## intermetallic IrCu [R-3m, rhombohedral]
SevenNet-l3i5 (machine-learned potential) results
atomic volume: 13.6 Å^3/atom

## alpha-FeSi2, [100] axis strained uniaxially by -1.5%
PBE results
atomic volume: 12.5 Å^3/atom
measured: unstrained FeSi2 (P4/mmm): volume 12.47 Å³/atom (diffraction)

## AlWCo6 [P-6m2]
PBEsol results
atomic volume: 11.1 Å^3/atom

## ScNbO4 [P-4m2]
PBE results
atomic volume: 10.8 Å^3/atom

## α-Al2S3 [P61], +1% biaxial strain in the (0001) plane
PBE results
atomic volume: 22.3 Å^3/atom

## intermetallic NiCu4Zn5 [P4/mmm, tetragonal], under biaxial strain of +0.8% in the (001) plane
PET-OMat-S (machine-learned potential) results
atomic volume: 12.8 Å^3/atom

## LiAlNi4Se8 [F-43m]
r2SCAN results
atomic volume: 19.0 Å^3/atom

## iridium nickel silicide IrNiSi4 [R-3m, rhombohedral]
PBE results
atomic volume: 14.5 Å^3/atom